Computed values

Compound & Space group & Case & experiment & Theory & Remark & Theoretical smallest direct gap [eV] \\
\hline
SrPbSb$_{4}$O$_{12}$ & P-31m & - & - & rSCAN & - & 3.372 \\
Cd4TeS3 & P-43m & +0.8% uniaxial strain along [111] & - & hybrid DFT (HSE06) & - & 1.418 \\
HfSnO$_{4}$ & P-42$_{1}$m & - & - & HSEsol & - & 4.261 \\
Ga2AlAsSb2 & Imm2 & - & - & DFT (LDA) & doubtful: the gap is so narrow that the bands may be crossed or inverted & 0.079 \\
P2-type CoNaO$_{2}$ & - & - & - & DFT (PBEsol) & doubtful & 0.865 \\
Mo$_{2}$S$_{3}$Se & P3m1 & +1.2% shear strain between [11-20] and [0001] & - & HSE06@PBE & - & 1.964 \\
Mg6ZnO7 & R-3m & -2.25% biaxial strain in the (10-10) plane, other dimensions held & - & DFT (PBEsol) & - & 3.767 \\
AlBN$_{2}$ & P-62m & - & - & DFT (LDA) & - & 2.522 \\
rock salt SrTe & Fm-3m & -1.5% biaxial strain in the (001) plane & unstrained SrTe (Fm-3m): smallest direct gap = 3.6 eV (optical spectroscopy) & HSE06@PBE & - & 3.139 \\
α-GeTe & R3m & -1% biaxial strain in the (11-20) plane & - & HSE06@PBE & - & 0.666 \\
MgZn5O6 & P3m1 & +1% biaxial strain in the (0001) plane & - & PBE0@PBE & - & 3.423 \\
tetragonal BaO$_{2}$ & I4/mmm & - & - & vdW-DF-cx & - & 2.323 \\
Sn3N4 & I-43d & - & Sn3N4 (γ, spinel, Fd-3m): band gap = 1.55 eV & PBE+D3 & - & 0.250 \\
TiZr$_{3}$O$_{6}$Se$_{2}$ & Pm & - & - & hybrid DFT (HSE06) & - & 2.126 \\
LiCaHfNbO6 & F-43m & - & - & hybrid DFT (HSE06) & - & 3.960 \\
Si$_{3}$Ge$_{2}$Sn & Imm2 & +1% biaxial strain in the (001) plane & - & HSE06@PBE & - & 0.740 \\
Zn$_{2}$SSe & P3m1 & +1.5% biaxial strain in the (0001) plane & - & HSE06@PBE & - & 2.532 \\
Rb2AgPO4 & P21/m & - & - & DFT (r2SCAN) & - & 2.800 \\
GaScO$_{3}$ & R3c & on the lattice of ScAlO3 & - & optB88-vdW & - & 4.956 \\
In$_{2}$Ge$_{2}$O$_{7}$ & Fd-3m & +1% biaxial strain in the (110) plane & unstrained In2Ge2O7 (C2/m): band gap = 4.43 eV & PBEsol0 & - & 3.637 \\
GeScSb$_{3}$S$_{7}$ & P3m1 & -2% uniaxial strain along [0001] & - & hybrid DFT (HSE06) & - & 0.934 \\
MoS$_{2}$ & - & freestanding sheet, +0.75% uniaxial strain along a shortest lattice vector & - & GLLB-SC & - & 2.413 \\
Sn$_{3}$Mg$_{2}$O$_{5}$ & R3m & - & - & DFT (r2SCAN) & doubtful: the gap is so narrow that the bands may be crossed or inverted & 0.437 \\
HfWSi$_{2}$O$_{8}$ & Imm2 & +2% biaxial strain in the (001) plane & - & HSE06@PBE & - & 1.400 \\
Hf3TiS8 & I-42m & at 3 GPa & - & DFT (PBEsol) & - & 0.589 \\
PtSnSSe$_{3}$ & P3m1 & - & - & r²SCAN+D3(BJ) & - & 1.339 \\
Mg3AsH3 & Pm-3m & - & - & DFT (PBEsol) & - & 2.160 \\
Sn2SSe & Pmn21 & - & - & DFT (r2SCAN) & - & 1.082 \\
Li$_{3}$As & P6$_{3}$/mmc & - & - & DFT (PBE) & - & 1.779 \\
AlIn$_{4}$Sb$_{5}$ & Imm2 & - & - & DFT (PBE) & doubtful: the gap is so narrow that the bands may be crossed or inverted & 0.057 \\
Y3ScO6 & R3 & - & - & hybrid DFT (HSE06) & - & 6.309 \\
LiO$_{4}$Cl & - & freestanding sheet & - & PBE0@PBE & - & 9.430 \\